| crystal | symmetry | system | theory | remark | result | experiment |
|---|---|---|---|---|---|---|
| TiPtAg | P4/nmm | - | r²SCAN | - | ΔHf -0.57 eV atom⁻¹ | - |
| Hf4ZnCu | P4/mmm, No. 123 | - | LAK | - | theoretical energy gap 0.00 eV | - |
| TaPt | P4/nmm, No. 129 | - | r²SCAN | - | unit cell dimension a 3.345 Å; cell length c 5.970 Å; density 18.69 g/cm^3; average nearest-neighbor distance 2.691 Å; distance from tantalum to the closest atom in its first coordination shell 2.691 Å; largest Ta–ligand distance in the first coordination shell 3.345 Å | - |
| KRhS2 | R-3m, No. 166 | - | MACE-MPA-0 (machine-learned potential) | - | lowest optical phonon frequency at Γ (imaginary shown as negative) -69.51 cm-1 | - |
| Mg3HgO4 | Cmmm | - | PBEsol | - | average volume per atom 10.8 A^3/atom | - |
| ScNbC2 | R-3m, No. 166 | on the lattice of TiNbC2 | r²SCAN | - | D(E) averaged from about 0.2 eV below to about 0.2 eV above EF 0.132 states/eV per atom; intraband plasma frequency ωp (isotropic average) 3.445 eV; intraband plasma energy for polarisation parallel to the basal plane 3.427 eV; intraband plasma frequency ωp (E ∥ c) 3.481 eV; bulk resistivity × MFP, directional mean 27.26 10⁻¹⁶ Ω m²; basal-plane ρλ 28.15 10⁻¹⁶ Ω m² | - |
| TaNb2W2Mo | Amm2 | - | LDA | - | average volume per atom 16.2 A^3/atom | - |
| BeZn2Se3 | P3m1, No. 156 | - | r²SCAN | - | theoretical smallest direct gap 2.479 eV | - |
| LaAg4Al2 | I4/mmm | - | HSE06 | - | D(E) averaged from about 0.2 eV below to about 0.2 eV above EF 0.309 states/eV per atom | - |
| GaAlAs2 | P2/m | - | r²SCAN | - | ⟨d⟩ from the As site to its 4 NNs 2.469 Å | - |
| ScCu2GaO4 | P-3m1, No. 164 | +2.25% biaxial strain in the (0001) plane | PET-OMat-S (machine-learned potential) | - | strain energy 8.280 meV per atom; average of the two in-plane principal stresses (tension taken as positive) 4.627 GPa | - |
| ordered Cd0.25Zn0.75Se | Pmm2, No. 25 | - | MN15 | - | theoretical energy gap 3.19 eV | Cd0.25Zn0.75Se (alloy, F-43m): band gap = 2.46 eV (film, 15 K, photoluminescence) |
| Hf4Sn2Bi3Sb3 | Fmm2 | - | MACE-MPA-0 (machine-learned potential) | - | Voigt–Reuss–Hill shear modulus 36.17 GPa; Young's modulus (Voigt–Reuss–Hill average) 95.13 GPa; highest zone-center phonon frequency of the computed cell 173.6 cm-1; mixing enthalpy with respect to P-4m2 Hf2SnSb3 and P-4m2 Hf2SnBi3 33.86 meV per atom; polycrystalline Poisson's ratio ν (Hill average) 0.315; longitudinal wave velocity of the polycrystalline aggregate 3.523 km/s | - |
| Bi6WO12 | R-3, No. 148 | +3% shear strain between [1-100] and [11-20] | r²SCAN | - | static dielectric constant ε0 51.4 | - |
| PbSWO6 | P3, No. 143 | - | r²SCAN | - | average volume per atom 14.7 A^3/atom | - |
| TaMoIr2 | I-4m2, No. 119 | - | MS-B86bl | - | theoretical energy gap 0.00 eV | - |
| Ca3W2As6 | I4/mmm | - | HSE06 | - | average volume per atom 24.6 A^3/atom | - |
| Ti2NbGe2Si4 | C222, No. 21 | - | PBEsol | - | D(E) averaged from about 0.2 eV below to about 0.2 eV above EF 0.313 states/eV per atom; Voigt–Reuss–Hill shear modulus 129.5 GPa; Young's modulus (Voigt–Reuss–Hill average) 304.5 GPa; polycrystalline Poisson's ratio ν (Hill average) 0.175; longitudinal wave velocity of the polycrystalline aggregate 7.623 km/s; isotropic aggregate VS 4.782 km/s | - |
| MgLa2GaN | P4/mmm, No. 123 | - | r²SCAN | - | average volume per atom 22.8 A^3/atom | - |
| Ti2InN MAX phase | - | - | r²SCAN | - | unit cell dimension a 3.070 Å; cell length c 14.01 Å; density 6.519 g/cm^3; average nearest-neighbor distance 2.314 Å; shortest interatomic distance involving In 2.973 Å | a = 3.07, c = 13.97 Å (hexagonal), density = 6.54 g/cm³ (hexagonal, X-ray density) |
| sudovikovite (PtSe2) | - | +0.75% shear strain between [11-20] and [0001] | rVV10 | - | lowest optical phonon frequency at Γ (imaginary shown as negative) 151.2 cm-1 | - |
| Y2PtAu | Fm-3m, No. 225 | - | PBEsol | without LO-TO splitting | top zone-centre optical mode 173 cm-1 | - |
| InGa2Al3P6 | P3m1, No. 156 | - | PBEsol | - | ΔHf -0.44 eV atom⁻¹ | - |
| WTi3N4 | Pmm2, No. 25 | - | HSE06 | - | D(E) averaged from about 0.2 eV below to about 0.2 eV above EF 0.064 states/eV per atom; spin polarisation near the Fermi level -34.11 %; largest atomic spin magnetic moment 0.592 μ_B | - |
| AlP | P4_2/mnm, No. 136 | +1.5% uniaxial strain along [001] | PBEsol | - | average volume per atom 21.5 A^3/atom | - |
| MnO | Cmc2_1, No. 36 | - | LDA | doubtful: the gap is so narrow that the bands may be crossed or inverted | theoretical energy gap 0.05 eV | MnO (Fm-3m): band gap = 3.6 eV |
| Fe4Al3 | I4/mmm, No. 139 | +4.5% uniaxial strain along [001], other dimensions held | PET-OMat-S (machine-learned potential) | - | lowest optical phonon frequency at Γ (imaginary shown as negative) 109.0 cm-1 | - |
| Ba2LiAuO4 | P4/mmm, No. 123 | - | CAM-B3LYP | without LO-TO splitting | top zone-centre optical mode 608 cm-1 | - |
| BaSc2Ag3 | P4/mmm, No. 123 | - | PBEsol | - | ΔHf -0.24 eV atom⁻¹ | - |
| Mg3Mn2HgSe6 | P3m1 | - | r²SCAN | not the ground state; without LO-TO splitting | top zone-centre optical mode 318 cm-1 | - |
| InP | P-6m2, No. 187 | - | r²SCAN | - | density 5.610 g/cm^3; average nearest-neighbor distance 2.790 Å; unit cell dimension a 3.817 Å; cell length c 3.421 Å; shortest interatomic distance involving In 2.790 Å | InP (zincblende, F-43m): density = 4.8 g/cm³ |
| ordered Ca2AsBr0.5I0.5 | R-3m, No. 166 | on the lattice of Sr4As2BrI | r²SCAN | without LO-TO splitting | top zone-centre optical mode 207 cm-1 | - |